perovskite MgKF3 in Pm-3m, under an applied pressure of 6 GPa by PET-OMat-S (machine-learned potential) -> average lattice thermal conductivity at room temperature 8.483 W/m-K, average κL at room temperature (isotopically pure) 8.576 W/m-K; vs observed: MgKF3 (Pm-3m) at ambient pressure: thermal conductivity 10 W/(m K) (295 K)
K2S in Fm-3m by PET-OMat-S (machine-learned potential) -> average lattice thermal conductivity at room temperature 3.039 W/m-K, average κL at room temperature (isotopically pure) 3.059 W/m-K